Simulation summary

Ce$_{2}$BaSnO$_{6}$ (#146) by MACE-MPA-0+D3(BJ) (machine-learned potential) (remark: without LO-TO splitting) → maximum zone-center phonon frequency (no LO-TO splitting) 662 cm-1
EuInGa2 (I41/amd) by PBE+U → volume per atom 25.0 Å³/atom
Mg2ZnO3 (P-3m1), -1.6% biaxial strain in the (0001) plane by PET-OMat-S (machine-learned potential) → volume per atom 9.6 Å³/atom
Cs2Ge2Cl5Br (Cmmm) by GGA-PBEsol → enthalpy of formation -1.39 eV/atom
LuAl$_{3}$O$_{6}$ (#146) by HSE06@PBE → calculated minimum vertical band gap 7.226 eV
KTlAl$_{2}$F$_{8}$ (#65) by GGA-PBEsol → hole eff. mass (directional harmonic avg.) 1.455 m₀
WTiSSe$_{3}$ (#156) by GFN1-xTB (tight binding) (remark: without LO-TO splitting) → maximum zone-center phonon frequency (no LO-TO splitting) 403 cm-1
Al$_{3}$CuS$_{3}$Te$_{2}$ (#189), in the Sc$_{3}$CuS$_{3}$Te$_{2}$ lattice by DFT-LDA → average DOS within approximately ±0.2 eV of the Fermi level 0.230 states/eV per atom
zinc-blende CdS (F-43m) by GGA-PBE → calculated minimum vertical band gap 1.126 eV [observed: band gap = 2.42 eV (sphalerite, 298 K)]
LiYNCl (R3m) by WC → average electron effective mass 0.69 m₀
W$_{2}$Cu (#225) by PET-OMat-S (machine-learned potential) (remark: without LO-TO splitting) → maximum zone-center phonon frequency (no LO-TO splitting) 236 cm-1
MnPd$_{2}$Sb (#123), ↑↓↑↓ spin stacking of (100) planes by GGA-PBE → volume per atom 16.9 Å³/atom [observed: MnPd2Sb (Fm-3m): volume = 16.57 Å³/atom (diffraction)]